{"formula": "InGaAlP3", "sg": "P3m1", "case": "-2.25% uniaxial strain along [1-100], other dimensions held", "xc": "PET-OMAD-S (machine-learned potential)", "remark": "without LO-TO splitting", "highest zone-center phonon [cm⁻¹]": 435}
{"formula": "lonsdaleite Si", "case": "-0.5% uniaxial strain along [1-100]", "experiment": "unstrained Si (4-layer polytype, P63/mmc): highest zone-centre phonon = 516 cm⁻¹ (powder, Raman at room temperature)", "xc": "modified Tersoff (force field)", "remark": "without LO-TO splitting", "highest zone-center phonon [cm⁻¹]": 625}